Simulation summary

We ran PET-OMAD-S (machine-learned potential) on rhombohedral LaNaO₂ [R3̄m] (remark: without LO-TO splitting) and found that its top optical phonon is 472 cm-1. When rock-salt CaS [Fm-3m] is calculated with AM05 (remark: without LO-TO splitting), the top optical phonon is 223 cm-1. In the lab, CaS (Fm-3m) shows a highest zone-centre phonon of 232 cm⁻¹ (infrared spectroscopy). We ran GGA-PBE on rhombohedral ordered Si₀.₅Ge₀.₅ [R3m] (+2.4% biaxial strain in the (0001) plane, other dimensions held) (remark: without LO-TO splitting) and found that its top optical phonon is 422 cm-1. Experimentally, Si0.5Ge0.5 (diamond-type random alloy, Fd-3m) has a highest zone-centre phonon of 490 cm⁻¹ (film, 300 K, Raman scattering). We ran PET-OMat-S (machine-learned potential) on cubic ruthenium(IV) sulfide [Pa3̄] (on the lattice of RuSe2) (remark: without LO-TO splitting) and found that its top optical phonon is 319 cm-1. We ran GGA-PBEsol on rhombohedral Be₃CdS₃Se [R3m] (remark: without LO-TO splitting) and found that its top optical phonon is 617 cm-1. We ran PET-OMAD-S (machine-learned potential) on hexagonal ordered CuSe₀.₅Te₀.₅ [P6̄m2] (-0.8% uniaxial strain along [0001]) (remark: without LO-TO splitting) and found that its top optical phonon is 190 cm-1. We ran MACE-MPA-0 (machine-learned potential) on hexagonal Ti₃Ni₃Ge₂Si [P6̄] (remark: without LO-TO splitting) and found that its top optical phonon is 382 cm-1. When monoclinic PtNiCu₂ [C2/m] is calculated with EAM (force field) (remark: without LO-TO splitting), the top optical phonon is 285 cm-1. When Cu2Mn2AsBi [P4mm] is calculated with SevenNet-l3i5 (machine-learned potential) (remark: without LO-TO splitting), the top optical phonon is 190 cm-1. When orthorhombic ZnFeNiO₄ [Imma] is calculated with CHGNet 0.3.0 (machine-learned potential) (remark: without LO-TO splitting), the top optical phonon is 508 cm-1. When rhombohedral ordered InGa₀.₅Al₀.₅O₃ [R3] is calculated with MACE-MPA-0 (machine-learned potential) (remark: without LO-TO splitting), the top optical phonon is 628 cm-1. When Al4PSb3 [P-4m2] is calculated with GGA-PBEsol (remark: without LO-TO splitting), the top optical phonon is 376 cm-1. When cubic perovskite strontium titanium oxide (+1% uniaxial strain along [111]) is calculated with SevenNet-l3i5 (machine-learned potential) (remark: without LO-TO splitting), the top optical phonon is 507 cm-1. When unstrained SrTiO3 (cubic perovskite, Pm-3m) is measured, the highest zone-centre phonon is 546 cm⁻¹ (earlier experimental reports). We ran GGA-PBEsol on cubic aluminium nitride [Fm3̄m] (remark: without LO-TO splitting) and found that its top optical phonon is 476 cm-1. In the lab, AlN (F-43m) shows a highest zone-centre phonon of 646 cm⁻¹ (film, infrared spectroscopic ellipsometry). When orthorhombic Zn₃SeTe₂ [Imm2] is calculated with MACE-MPA-0 (machine-learned potential) (remark: without LO-TO splitting), the top optical phonon is 197 cm-1. When monoclinic In₂Y₃Al₃N₈ [Pm] is calculated with PET-OMat-S (machine-learned potential) (remark: without LO-TO splitting), the top optical phonon is 689 cm-1. When tetragonal GeSi₂ [I4̄m2] is calculated with MACE-MPA-0 (machine-learned potential) (remark: without LO-TO splitting), the top optical phonon is 393 cm-1. We ran rigid-ion Morse (force field) on MgZn3O4 [I-42m] (+3% biaxial strain in the (100) plane, other dimensions held) (remark: without LO-TO splitting) and found that its top optical phonon is 568 cm-1. When MnRu [Pm-3m] is calculated with PET-OMat-S (machine-learned potential) (remark: without LO-TO splitting), the top optical phonon is 221 cm-1. When tetragonal indium(II) telluride [I4/mcm] (+3% biaxial strain in the (001) plane) is calculated with r²SCAN (remark: without LO-TO splitting), the top optical phonon is 186 cm-1. When Cs2InTiH6 [Fm-3m] is calculated with MACE-MPA-0 (machine-learned potential) (remark: without LO-TO splitting), the top optical phonon is 1169 cm-1. We ran PET-OMat-S (machine-learned potential) on MnCoAlSi [F-43m] (-0.75% uniaxial strain along [111]) (remark: without LO-TO splitting) and found that its top optical phonon is 370 cm-1. When trigonal Si₃Ge₂Sn [P3m1] (+0.5% biaxial strain in the (0001) plane) is calculated with GGA-PBEsol (remark: without LO-TO splitting), the top optical phonon is 459 cm-1. When trigonal Co₂NiAl₆ [P3̄m1] is calculated with PET-OMat-S (machine-learned potential) (remark: without LO-TO splitting), the top optical phonon is 311 cm-1.